Benchmark for La3CuO2S3 (Pnma)

Volume. Calculations give 18.92 Å³/atom with vdW-DF3-opt2, 18.58 Å³/atom with PBEsol, 19.12 Å³/atom with r²SCAN+D4, 19.07 Å³/atom with r²SCAN+rVV10, 19.26 Å³/atom with HSE06, 19.26 Å³/atom with PBE0, 18.38 Å³/atom with HSE06+D3, 19.75 Å³/atom with BEEF-vdW, 19.33 Å³/atom with r2SCAN, 18.79 Å³/atom with PBE+D3, 18.7 Å³/atom with vdW-DF-cx, 18.69 Å³/atom with HSEsol, 18.12 Å³/atom with LDA and 19.42 Å³/atom with PBE. Measurements give 19.20 Å³/atom (diffraction).